First-principles data

HfSnO4 [Cmmm], -1.2% uniaxial strain along [100] by optB88-vdW -> mean atomic volume 12.5 Å^3/atom
SiO2 [Pna2_1] by PBE+D3(BJ) -> mean atomic volume 14.4 Å^3/atom; vs lab value: SiO2 (P3121): volume 12.56 Å³/atom (diffraction)